1. V5Al4 in I4/mmm, (110) surface, 18.4 Å film: PET-OMat-S (machine-learned potential) surface energy 1.62 J m-2
2. Ruddlesden–Popper K2SrTa2O7, S incorporated on the O sublattice (S(O)) (site 1 of 3), substitution level 1/14: HSE computed maximum bandgap in the neighbourhood of the Fermi energy 2.914 eV, computed ε(lowest unoccupied) − ε(highest occupied) 2.914 eV [expt.: K2SrTa2O7 (I4/mmm): optical gap 3.8 eV (roughly, at an unstated temperature, by diffuse reflectance, on a powder)]
3. (100) RbAgGaF6 surface in C2, thickness t = 11.5 Å: GGA-PBEsol surface energy 0.24 J m-2
4. KNaTeBr6 in P312: r²SCAN volume per atom 36.6 Å³/atom
5. La2Pd4InAl in P-3m1, (10-10) surface, 3.9 Å film: GGA-PBEsol density of electronic states g(E) within roughly 0.2 eV on either side of the Fermi level 0.746 states/eV per atom
6. ScHfIrCo in F-43m, neutral He interstitial (He(i)), 32-site supercell: r²SCAN density of electronic states g(E) within roughly 0.4 eV on either side of the Fermi level 0.353 states/eV per atom, spin polarization near the Fermi level 51.77 %, total spin magnetic moment of the cell 8.273 μB, maximum site-projected spin moment 1.500 μB
7. RuCo2Ni3Al6 in I4mm, neutral missing Ni atom (v(Ni)) (site 2 of 3), 24-site supercell: HSE density of electronic states g(E) within roughly 0.4 eV on either side of the Fermi level 0.195 states/eV per atom, spin polarization near the Fermi level 10.63 %, total spin magnetic moment of the cell 5.143 μB, maximum site-projected spin moment 1.452 μB
8. ScIrO4 in P21/c, (001) surface, 10.6 Å film: r2SCAN+rVV10 density of electronic states g(E) within roughly 0.2 eV on either side of the Fermi level 0.567 states/eV per atom
9. (10-10) Ti6In2N surface in P-3m1, thickness t = 20.4 Å: HSE12s (remark: doubtful: it includes the strain energy of another functional's geometry) surface energy 1.74 J m-2
10. CrSi2-type tantalum digermanide, Ni incorporated on the Ge sublattice (Ni(Ge)) (site 2 of 2), dopant: Ni, 16.7%: HSE03 density of electronic states g(E) within roughly 0.4 eV on either side of the Fermi level 0.469 states/eV per atom
11. TaMo3 in P4/nmm, W incorporated on the Ta sublattice (W(Ta)), substitution level 1/8: GGA-PBEsol substitution energy 0.49 eV
12. (100) Ti4NbGe3 surface in I4/mcm, thickness t = 10.0 Å: GGA-PBEsol surface energy 2.29 J m-2
13. (10-10) CoMoP2 surface in P63/mmc, thickness t = 14.2 Å: HSE12 computed bandgap energy 0.00 eV
14. Pt4GeSi in P4/mmm, In incorporated on the Ge sublattice (In(Ge)), substitution level 1/4: r²SCAN length of lattice vector a 3.954 Å, cell parameter along the c axis 6.296 Å, ⟨dNN⟩ (dopant site, 8-fold coordination) 2.682 Å, relative change in mean atomic volume 2.300 %
15. copper aluminate in Fd-3m, Cl incorporated on the O sublattice (Cl(O)), dopant: Cl, 3.12%: HSE density of electronic states g(E) within roughly 0.4 eV on either side of the Fermi level 0.000 states/eV per atom, total spin magnetic moment of the cell 7 μB, maximum site-projected spin moment 0.801 μB
16. Ag5AuCu10 in Immm: GGA-PBEsol volume per atom 13.5 Å³/atom
17. (110) Ca2PdIn surface in P4/mmm, thickness t = 9.9 Å: r2SCAN+SOC work function 3.03 eV
18. Ba2Mg4Sn3Sb in P-4m2: HSE12 (remark: doubtful) density of electronic states g(E) within roughly 0.4 eV on either side of the Fermi level 0.180 states/eV per atom
19. Ga7AlSb8 in Pmm2, neutral missing Ga atom (v(Ga)) (site 3 of 5), 32-atom host supercell, chemical potentials taken from the elemental phases: GGA-PBEsol defect formation energy 1.93 eV
20. Ru3Sn2S2 in R-3m, neutral Sn-on-Ru antisite (Sn(Ru)), 28-site supercell: optB88-vdW density of electronic states g(E) within roughly 0.4 eV on either side of the Fermi level 0.648 states/eV per atom
21. (010) LiAuP2 surface in C2/m, thickness t = 4.8 Å: GGA-PBEsol electron affinity 3.60 eV
22. Fe7GaN2 in Fm-3m, neutral missing N atom (v(N)), 40-atom host supercell, chemical potentials taken from the elemental phases: r2SCAN+rVV10 defect formation energy 0.84 eV
23. Fe3PtAl4 in P4/mmm, neutral missing Fe atom (v(Fe)) (site 1 of 3), 32-site supercell: GGA-PBEsol density of electronic states g(E) within roughly 0.4 eV on either side of the Fermi level 0.810 states/eV per atom, spin polarization near the Fermi level -30.02 %, maximum site-projected spin moment 1.183 μB
24. Ba2Mg6Ge3 in P31m, neutral missing Mg atom (v(Mg)) (10-fold site), 33-atom host supercell, chemical potentials taken from the elemental phases: r²SCAN defect formation energy 1.21 eV